| Formula | Space group | System | Method | Volume [Å³ per atom] | lab value |
|---|---|---|---|---|---|
| tetragonal EuNb₂O₆ | P4/mmm | -2% strain applied along the [001] axis | PBEsol | 13.4 | - |
| PtS | P42/mmc | +1.5% biaxial strain in the (001) plane | PBEsol | 18.6 | unstrained PtS (P42/mmc): volume = 18.36 Å³/atom (diffraction) |
| AgCuSn | I4/mmm | +1.2% uniaxial strain along [110] | PET-OMAD-S (machine-learned potential) | 17.8 | - |
| cubic Co₃NiSi₈ | Pm3̄m | +1% strain applied along the [110] axis | PBEsol | 12.6 | - |
| orthorhombic In₄GaSb₅ | Imm2 | -1.2% strain applied along the [001] axis | PBE | 35.0 | - |
| tetragonal RhPt | P4/mmm | under biaxial strain of +1.6% in the (110) plane | CHGNet 0.3.0 (machine-learned potential) | 15.1 | - |
| hexagonal K₅AgS₃ | P6̄2m | under biaxial strain of +3% in the (0001) plane | PBEsol | 34.0 | - |
| TiV2RuO6 | R3 | +0.5% biaxial strain in the (0001) plane | MACE-MPA-0 (machine-learned potential) | 10.7 | - |